Calculated properties

Task: estimate the HISS result for the (100) surface of Sc2Zn [I4/mmm] (8.1 Å film).
Answer: calculated band gap 0.0 eV

Q: What does DFT (PBEsol) give for a (001)-oriented Ru3Cr surface [Pmmn] (d_slab = 9.2 Å)?
A: The calculated band gap is 0.0 eV.

Q: What does r2SCAN meta-GGA give for a (100)-oriented Nb3AsP2 surface [Fdd2] (d_slab = 4.8 Å)?
A: The calculated band gap is 0.0 eV.

Q: What does r2SCAN meta-GGA give for a (110)-oriented SnIn2Ag8 surface [C2/m] (d_slab = 8.1 Å)?
A: The calculated band gap is 0.0 eV.

Q: What does PBEsol+SOC give for lithium hexachloroiridate(IV) (Li2IrCl6) [R-3]?
A: The calculated band gap is 0.0 eV.

Q: What does EV93 give for a (001)-oriented AlCuNi surface [Cmcm] (d_slab = 9.5 Å)?
A: The calculated band gap is 0.0 eV.

Task: estimate the CAM-B3LYP result for CaSrSi [P-62m].
Answer: calculated band gap 3.4 eV

Task: estimate the r2SCAN+SOC result for a (11-20)-oriented BiCa2Sb surface [R3m] (d_slab = 9.8 Å) (remark: doubtful: the gap is so narrow that the bands may be crossed or inverted).
Answer: calculated band gap 0.1 eV

Q: What does DFT (PBEsol) give for the (010) surface of Sr2AuCu [P21/m] (6.7 Å film)?
A: The calculated band gap is 0.0 eV.

Task: estimate the DFT (PBEsol) result for Cu4Ca2SiGe [P-3m1].
Answer: calculated band gap 0.0 eV

Task: estimate the HSE06 hybrid DFT result for a (010)-oriented Al2PdPt2Zr3Mg surface [Amm2] (d_slab = 6.2 Å).
Answer: calculated band gap 0.0 eV

Task: estimate the HSE03 result for Ag4La5 [C2/m].
Answer: calculated band gap 0.0 eV

Q: What does HSEsol give for Cd2SPo [I-42d]?
A: The calculated band gap is 0.6 eV.

Task: estimate the TM result for a (100)-oriented MgK2GeSe4 surface [I-42m] (d_slab = 11.9 Å).
Answer: calculated band gap 2.4 eV

In experiments on TiGe2 (Fddd), the band gap is 0 eV (metallic, no gap).
Task: estimate the PBEsol+DMFT result for titanium digermanide (TiGe2) [P6222].
Answer: calculated band gap 0.0 eV

Measurements on ZnGa2Se4 (phase not stated) find a band gap of 2.2 eV (298 K, approximate).
Q: What does GW (G₀W₀@HSE06) give for zinc selenogallate (ZnGa2Se4) [Fd-3m]?
A: The calculated band gap is 1.6 eV.

Task: estimate the HSE06 hybrid DFT result for a (101)-oriented Zn4Pd5Sc surface [P4/mmm] (d_slab = 9.3 Å).
Answer: calculated band gap 0.0 eV

Q: What does r2SCAN meta-GGA give for the (10-10) surface of PtCu4Ga [P-3m1] (3.6 Å film)?
A: The calculated band gap is 0.0 eV.

As measured, bulk Gd2O2S (P-3m1) has an optical gap of 4.6 eV (roughly, at an unstated temperature).
Q: What does HSE06 hybrid DFT give for a (10-11)-oriented hexagonal gadox surface (d_slab = 8.9 Å)?
A: The calculated band gap is 0.9 eV.

Q: What does r2SCAN meta-GGA give for RhSeI [P21/m]?
A: The calculated band gap is 1.0 eV.

Q: What does HSE12s give for a (0001)-oriented Zn4AgAu2 surface [R-3m] (d_slab = 20.7 Å)?
A: The calculated band gap is 0.0 eV.

Q: What does HSE06 hybrid DFT give for a (10-10)-oriented WTaGe surface [P-62m] (d_slab = 6.1 Å)?
A: The calculated band gap is 0.0 eV.

Q: What does r2SCAN meta-GGA give for a (10-10)-oriented Co5Ir surface [P-62m] (d_slab = 7.5 Å)?
A: The calculated band gap is 0.0 eV.

Q: What does HSEsol give for a free-standing 2D crystal of TiP2S6 [R3] (2 monolayers)?
A: The calculated band gap is 2.3 eV.

Task: estimate the HSE06 hybrid DFT result for Ca6Sr2Si3Ge [Pm].
Answer: calculated band gap 0.8 eV

Task: estimate the HISS+SOC result for HgSn2Pb2S5 [Cm].
Answer: calculated band gap 1.0 eV

Q: What does HISS give for a (111)-oriented Ir3Cr surface [Pm-3m] (d_slab = 6.5 Å)?
A: The calculated band gap is 0.0 eV.

Q: What does HSE06 hybrid DFT give for a (001)-oriented GaHg2CsSe4 surface [I222] (d_slab = 13.7 Å)?
A: The calculated band gap is 2.5 eV.

In experiments on CoSe2 (Pa-3), the band gap is 0 eV (a metal, no gap).
Q: What does HSE06 hybrid DFT give for orthorhombic CoSe2 [Pnnm]?
A: The calculated band gap is 0.0 eV.

Task: estimate the HSE06 hybrid DFT result for AgCs3F4 [Immm].
Answer: calculated band gap 4.1 eV

Q: What does HSE06+D3(BJ) give for a free-standing 2D crystal of uranyl metaborate (UB2O6) [C2/c] (1 layer thick)?
A: The calculated band gap is 5.0 eV.

Task: estimate the DFT (PBEsol) result for a (110)-oriented Al2FeMn surface [Fm-3m] (d_slab = 4.1 Å).
Answer: calculated band gap 0.0 eV